Simulation summary

1. α-trizinc diphosphide: revPBE atomic volume 19 A^3/atom; vs experiment: volume = 18.59 Å³/atom (diffraction)